First-principles data

Ba3La4O9 [R32, no. 155] by DFT-PBEsol -> volume 19 Å³ per atom
TaTiMoRh [P4mm, no. 99] by optB88-vdW -> volume 16 Å³ per atom
ordered Cu2HgSi0.5Ge0.5S4 [Pm, no. 6] by DFT (r2SCAN) -> volume 20 Å³ per atom
In2B3As2Sb3 [Imm2, no. 44] by DFT (r2SCAN) -> volume 22 Å³ per atom
Li4PbSb2 [R-3m, no. 166] by PBEsol+SOC -> volume 22 Å³ per atom
ZnN6 [P21/c], -0.75% uniaxial strain along [010] by HSE06+D3(BJ) -> volume 14 Å³ per atom
Cu2Al3 [P-3m1, no. 164] by TM -> volume 14 Å³ per atom
V2Al3 [C2/m, no. 12] by HISS -> volume 14 Å³ per atom
lithium zinc arsenide (LiZnAs) [Cmc21, no. 36] by r2SCAN+D3(BJ)-ATM -> volume 16 Å³ per atom
YScIn2N4 [C2/m, no. 12], biaxial ε_∥ = -2.4%, (001) plane by DFT-PBEsol -> volume 12 Å³ per atom
ZrNi2Si2 [I4/mmm, no. 139], biaxial ε_∥ = -1.5%, (110) plane by hybrid DFT (HSE06) -> volume 13 Å³ per atom [measured: unstrained ZrNi2Si2 (I4/mmm): volume = 13.61 Å³/atom (diffraction)]
ordered Ge0.2Si0.8 [I-4m2, no. 119], external pressure of 0.5 GPa by hybrid DFT (HSE06) -> volume 20 Å³ per atom
ordered PbSe0.8Te0.2 [C2/m, no. 12], uniaxially strained by +1.5% along [001] by HISS -> volume 30 Å³ per atom
SrCa3Rh [Pm-3m, no. 221] by DFT (r2SCAN) -> volume 36 Å³ per atom
Ta6NiPt3 [Amm2, no. 38], biaxial ε_∥ = -1.5%, (100) plane by DFT-PBEsol -> volume 16 Å³ per atom
Cs2SrPbBi2 [P-4m2] by HSE12 -> volume 48 Å³ per atom